When BiSbAs2 [R3m] (uniaxially strained by -0.5% along [1-100]) is calculated with rVV10, the density of states within about 0.2 eV of the Fermi level is 0.177 states/eV per atom, the energy relative to the unstrained cell is 0.133 meV/atom and the uniaxial stress, positive in tension is -0.287 GPa.
We ran r²SCAN on VMn2Zn [P4/mmm] (remark: doubtful) and found that its density of states within about 0.4 eV of the Fermi level is 0.460 states/eV per atom, its spin polarisation near the Fermi level is -0.50 % and its largest spin moment on one atom is 3.488 μB.
When TiZrHfMg3N6 [C2] is calculated with r²SCAN, the density is 6.060 g/cm³, the mean distance to the nearest neighbour is 2.159 Å, the lattice constant a is 5.435 Å, the lattice constant b is 9.421 Å, the lattice constant c is 5.390 Å and the β of the conventional cell is 109.5 °.
When ordered YScSe1.5S0.5 [Pm] (biaxially strained by -2% in the (001) plane) is calculated with PET-OMat-S (machine-learned potential) (remark: without LO-TO splitting), the top optical phonon is 321 cm-1.
When ordered Hg0.125Zn0.875S0.75Te0.25 [P3m1] is calculated with GGA-PBEsol (remark: doubtful), the lattice thermal conductivity along the c axis at 300 K is 2.096 W/(m K).
We ran GGA-PBEsol on CuIr3Sr2 [R-3m] and found that its lowest optical phonon at the zone centre (negative if imaginary) is 67.31 cm⁻¹, its resistivity from phonons at 300 K (in the basal plane) is 70.65 μΩ cm, its resistivity from phonons at 300 K (along c) is 300.5 μΩ cm, its electron-phonon coupling constant λ is 0.914 and its electrons' mean free path at 300 K is 1.788 nm.
When ordered Cd0.4Hg0.4Zn0.2S [Cm] is calculated with PET-MAD-S 1.6 (machine-learned potential), the shear modulus (Hill average) is 16.96 GPa, the Young's modulus (Hill average) is 46.52 GPa, the Poisson's ratio (Hill average) is 0.371, the longitudinal speed of sound in a polycrystal is 3.778 km/s, the transverse speed of sound in a polycrystal is 1.710 km/s and the elastic Debye temperature is 197.9 K.
We ran SCAN+rVV10 on YLiTe2 [P-3m1] and found that its mean electron mass is 0.48 m_e.
When tantalum disilicide (TaSi2) [Fddd] (+6.75% shear, axes [100] and [001]) is calculated with HSE, the calculated band gap is 0.0 eV. In the lab, unstrained TaSi2 (P6422) shows a band gap of 0 eV (a metal, no gap).
We ran HSE06+D3(BJ) on PtSn2S3Se3 [P3m1] and found that its volume is 21 Å³/atom.
When Mg2LaY3 [P4/mmm] is calculated with DFT-LDA, the density of states within about 0.4 eV of the Fermi level is 1.216 states/eV per atom.
We ran GGA-PBEsol on MgAg2SnSe4 [I-42m] (+1% biaxial strain in the (100) plane) (remark: without LO-TO splitting) and found that its top optical phonon is 274 cm-1.
We ran AM05 on ZnFe6Ge [P4/mmm] (biaxially strained by -0.8% in the (001) plane) and found that its net moment is 1.8 μB/atom.
We ran r2SCAN+rVV10 on Hf2ZrS2Se4 [C2] and found that its mean distance from the Zr site to its 6 nearest neighbours is 2.649 Å.
When Cd5HgS3Se3 [P3m1] is calculated with r²SCAN, the volume is 27 Å³/atom.
When MgIn2S4 [P-42m] is calculated with PET-OMat-S (machine-learned potential), the volume is 26 Å³/atom. Experimentally, MgIn2S4 (Fd-3m) has a volume of 21.80 Å³/atom (diffraction).
When Ta4CO3 [Pm-3m] is calculated with GGA-PBEsol, the energy of formation is -1.0 eV/atom.
When ordered Sn0.25Si0.25Ge0.5 [P-4m2] (biaxially strained by -0.75% in the (001) plane) is calculated with SCAN, the calculated band gap is 0.2 eV.
When Mg3PdIr2 [Cmmm] is calculated with SevenNet-0 (machine-learned potential), the lowest optical phonon at the zone centre (negative if imaginary) is 27.32 cm⁻¹.
When HfO2 [C2/m] is calculated with r²SCAN, the lowest optical phonon at the zone centre (negative if imaginary) is 123.6 cm⁻¹.
We ran GGA-PBEsol on AlMg2GeP [P2_1/m] and found that its energy of formation is -0.3 eV/atom.
We ran HISS on L12 Pd3Ti ((111) in-plane biaxial strain of +1.5%, no out-of-plane cell relaxation) (remark: without LO-TO splitting) and found that its top optical phonon is 214 cm-1.
When ZnIr3 [P4/mmm] is calculated with HSE, the lowest optical phonon at the zone centre (negative if imaginary) is 109.6 cm⁻¹.
When GaFe2Ta [Fm-3m] is calculated with GGA-PBEsol, the energy of formation is -0.4 eV/atom.
When CdCN2 [R-3m] (+4.5% shear strain between [0001] and [11-20]) is calculated with PET-OMat-S (machine-learned potential) (remark: without LO-TO splitting), the top optical phonon is 2026 cm-1.
When AlGa4YAs6 [P3m1] is calculated with vdW-DF3-opt1, the volume is 24 Å³/atom.
When NaH [R3m] is calculated with M06-2X, the calculated smallest direct gap is 6.586 eV.
We ran HSE on CaZn2In [P4/mmm] (on the lattice of CaAu2In) and found that its calculated band gap is 0.0 eV.
When ordered Zr0.5Ti0.5C [P-3m1] is calculated with GGA-PBEsol, the lowest optical phonon at the zone centre (negative if imaginary) is -188.3 cm⁻¹.
When Zn5Fe [R32] is calculated with r²SCAN (remark: not the ground state), the density is 7.775 g/cm³, the mean distance to the nearest neighbour is 2.651 Å, the lattice constant a is 4.663 Å, the lattice constant c is 13.02 Å and the mean distance from the Fe site to its 12 nearest neighbours is 2.673 Å.
We ran GGA-PBEsol on YRu [Pm-3m] and found that its phonon-limited resistivity at 300 K is 6 μΩ cm.
When BaMnGa2Ge [P4/mmm] is calculated with HSE (remark: without LO-TO splitting), the top optical phonon is 341 cm-1.